Computed values

Y6Ga2O (space group Fm-3m, No. 225) | DFT-LDA | density of states within about 0.2 eV of the Fermi energy: 0.831 states/eV per atom
thiourea (CH4N2S) (space group Pnma, No. 62), 4.5 GPa | rVV10 (remark: without LO-TO splitting) | ω_max(Γ): 3411 cm⁻¹ [experiment: CH4N2S (Pnma) at ambient pressure: highest zone-centre phonon 3377 cm⁻¹ (powder, FTIR transmission)]
Ga5As2Bi3 (space group I-4m2, No. 119), lattice parameters set to Ga5As2Sb3 values | GGA-PBEsol | density of states within about 0.2 eV of the Fermi energy: 0.066 states/eV per atom
ScIrNiGe2 (space group I-4m2, No. 119) | r²SCAN (remark: doubtful: it includes the strain energy of another functional's geometry) | ΔHf: -0.61 eV atom⁻¹
Ti2N2S (space group Cmc21), +2% uniaxial strain along [001] | r²SCAN | min. optical phonon freq. at Γ (imag. as negative): 76.33 cm⁻¹ | direction-averaged optical dielectric constant: 7.143 | n_avg (long-wavelength limit, mean over directions): 2.673
VSi2 (space group Fm-3m, No. 225) | r²SCAN | density of states within about 0.2 eV of the Fermi energy: 0.774 states/eV per atom | average Fermi velocity: 4.880 10⁵ m/s | spin polarization around the Fermi energy: 48.51 % | maximum spin magnetic moment on a single atom: 2.035 μB | energy relative to the P6422 phase: 680.9 meV/atom
CoPt3 (space group P4/nmm, No. 129) | r²SCAN | density of states within about 0.2 eV of the Fermi energy: 1.209 states/eV per atom | spin polarization around the Fermi energy: -32.23 % | maximum spin magnetic moment on a single atom: 2.056 μB [experiment: CoPt3 (Cu3Au type, Pm-3m): ordered moment 1.64 μB (for Co, atomically ordered)]
Sc3Zn4 (space group I4/mmm) | r²SCAN | density of states within about 0.2 eV of the Fermi energy: 0.776 states/eV per atom | GH: 50.58 GPa | polycrystalline Young's modulus (Hill): 124.8 GPa | single-crystal elastic constant C11: 123.2 GPa | single-crystal elastic constant C12: 42.27 GPa | single-crystal elastic constant C13: 61.11 GPa
LiNbO3-type ZnSnO3 (space group R3c, No. 161), +3.6% [1-100] uniaxial strain | r²SCAN | orientationally averaged effective hole mass (harmonic average): 2.819 m0 | E(ε) − E(0): 10.26 meV/atom | uniaxial stress (+ tensile, − compressive): 8.179 GPa
La2YNi9 (space group R-3m), +1.12% shear strain between [0001] and [1-100] | GGA-PBEsol | computed electronic band gap: 0.00 eV
Mo3Pt2NiSi3 (space group P3m1) | GGA-PBEsol | bulk modulus B: 189 GPa
Cd3MnS3Se (space group P4/mmm) | PET-OMat-S (machine-learned potential) (remark: not the ground state) | ΔHf: -0.46 eV atom⁻¹
Sc2FeAlC (space group P4/mmm, No. 123) | r2SCAN+rVV10 | density of states within about 0.2 eV of the Fermi energy: 0.495 states/eV per atom
Hf2Ti2NbN5 (space group R-3m, No. 166), +1.2% equibiaxial strain in (0001) | HSE | volume per atom: 10.7 Å³/atom
KSnP (space group P63mc, No. 186) | DFT-LDA | orientationally averaged effective hole mass (harmonic average): 0.356 m0 | GH: 22.75 GPa | polycrystalline Young's modulus (Hill): 56.01 GPa | single-crystal elastic constant C11: 75.30 GPa | single-crystal elastic constant C12: 22.13 GPa
YHCl2 (space group P63/mmc), +1% uniaxial strain along [1-100] | rVV10 | computed minimum direct energy gap: 3.983 eV